First-principles data

crystal	symmetry	case	functional	remark	result	observed
MgAl2GeN4	No. 121	+1.5% biaxial strain in the (100) plane	r²SCAN	-	lattice parameter c 8.851 Å; density 3.843 g cm⁻³; nearest-neighbor distance averaged over all atoms 1.909 Å; shortest center-to-vertex distance in the N coordination polyhedron 1.879 Å; d_max from N to its first coordination shell 2.063 Å; out-of-plane strain normal to (100) -1.617 %	-
NbRuIrMo	No. 47	-	vdW-DF-C09	-	average volume per atom 15.0 Å³ per atom	-
Be3ZnSe3Te	Pm	-	PET-OMat-S (machine-learned potential)	-	lowest q = 0 optical phonon frequency ν_opt (minus sign if imaginary) 52.59 cm⁻¹	-
Ti6TaSiC4	P-6m2	-	GGA-PBEsol	without LO-TO splitting	top zone-centre optical mode 679 cm⁻¹	-
In4AlP3As2	No. 160	-	r²SCAN	without LO-TO splitting	top zone-centre optical mode 433 cm⁻¹	-
SrCuPb	No. 194	-	GGA-PBEsol	-	E_form -0.25 eV per atom	-
Rb2MgI3Cl	No. 71	-	GGA-PBEsol	-	lowest q = 0 optical phonon frequency ν_opt (minus sign if imaginary) 26.99 cm⁻¹; average high-frequency dielectric constant 3.326; long-wavelength index of refraction (isotropic average) 1.824	-
NiSnP	No. 216	-	LDA	-	average volume per atom 16.4 Å³ per atom	-
LaAgSi	No. 109	on the lattice of LaZnSi	r²SCAN	-	theoretical band gap 0.00 eV	-
LaB2C2	No. 127	-	r²SCAN	-	average volume per atom 11.6 Å³ per atom	volume = 11.55 Å³/atom (diffraction)
La3Y3InGa2Ge3	No. 5	+3% biaxial strain in the (001) plane	HISS	-	average volume per atom 27.4 Å³ per atom	-
FrPdSe2	No. 63	-	r2SCAN+D3(BJ)	doubtful: it relaxed to a cell whose proportions differ from the given one's by over 8%	density of electronic states g(E) within roughly 0.2 eV on either side of the Fermi level 0.853 states/eV per atom	-
Sc2HfPd	No. 123	-	PET-OMat-S (machine-learned potential)	-	lowest q = 0 optical phonon frequency ν_opt (minus sign if imaginary) 96.16 cm⁻¹	-
InGaSe3	No. 9	-	PET-OMat-S (machine-learned potential)	-	ΘD (elastic) 186.3 K	-
Cd2PbO4	No. 12	-	GGA-PBEsol	-	E_form -0.97 eV per atom	-
AgMg2AlO4	No. 121	-	PET-OMat-S (machine-learned potential)	-	average volume per atom 12.6 Å³ per atom	-
Ba4Ge3O10	I4/mmm	+0.75% uniaxial strain along [110]	HSE	-	unit-cell parameter a 3.948 Å; lattice parameter c 28.61 Å; density 6.906 g cm⁻³; nearest-neighbor distance averaged over all atoms 2.118 Å; shortest center-to-vertex distance in the O coordination polyhedron 1.860 Å; d_max from O to its first coordination shell 1.974 Å	-
Ca2Cu4Te3Se	Cm	at 6 GPa	r²SCAN	-	average volume per atom 20.8 Å³ per atom	-
BiSbTe5	No. 8	-3% uniaxial strain along [010]	evGW0@r2SCAN	-	theoretical band gap 0.85 eV	-
Zn2SnSiAs4	No. 121	at 0.5 GPa	HSE	-	unit-cell parameter a 5.696 Å; lattice parameter c 11.47 Å; density 5.151 g cm⁻³; nearest-neighbor distance averaged over all atoms 2.424 Å; shortest center-to-vertex distance in the Zn coordination polyhedron 2.451 Å; d_max from Zn to its first coordination shell 2.451 Å	-
ScZrAg4Ga2	No. 187	-	GGA-PBEsol	-	electron-phonon resistivity at 300 K 31.2 uOhm cm	-
GaAl4As3Bi2	No. 160	-	r²SCAN	without LO-TO splitting	top zone-centre optical mode 364 cm⁻¹	-
Zn2In	No. 63	-	r²SCAN	-	E_form 0.12 eV per atom	-
Sc2S2Te	No. 71	+1.5% biaxial strain in the (100) plane	r²SCAN	-	static εr 19.9	-
Ca3Sn2PbSe6	No. 12	-	MS-PBEl	-	E_form -1.24 eV per atom	-
TiV5Al2C4	No. 156	-	GGA-PBEsol	-	density of electronic states g(E) within roughly 0.4 eV on either side of the Fermi level 0.447 states/eV per atom; Voigt–Reuss–Hill shear modulus 157.0 GPa; VRH Young's modulus 374.5 GPa; elastic tensor component C11 416.6 GPa; elastic tensor component C12 85.83 GPa; elastic tensor component C13 115.5 GPa	-
LaPbO2Cl	No. 11	-	r2SCAN+rVV10	-	electron effective mass m* 0.56 m_0	-
elemental silicon-III	-	+1.5% uniaxial strain along [001]	r2SCANh	-	average volume per atom 18.4 Å³ per atom	unstrained Si (Ia-3): volume = 18.26 Å³/atom (diffraction)
YAuTe2	R-3m	-	GGA-PBEsol	-	bulk modulus B0 38 GPa	-
zinc(II) selenide	No. 156	-	HSE	-	theoretical band gap 2.45 eV	ZnSe (zincblende, F-43m): band gap = 2.7 eV (298 K)
Ca2CdNi2	No. 71	-	PET-OMat-S (machine-learned potential)	-	E_form -0.21 eV per atom	-
AuB	No. 164	-	TM	-	density of electronic states g(E) within roughly 0.2 eV on either side of the Fermi level 0.355 states/eV per atom; average vF 7.877 10⁵ m/s	-